Compound  Symmetry  Method  Volume [Å³ per atom]  lab value
CaNiIn4  Pmma  r2SCAN  22.5  CaNiIn4 (Cmcm): volume = 22.13 Å³/atom (diffraction)
FeGa7Al24N32  Cm  r2SCAN  10.7  -
lanthanum titanium oxynitride  I212121  r2SCAN  12.3  -
Ca2BN  Cmcm  r2SCAN  16.6  -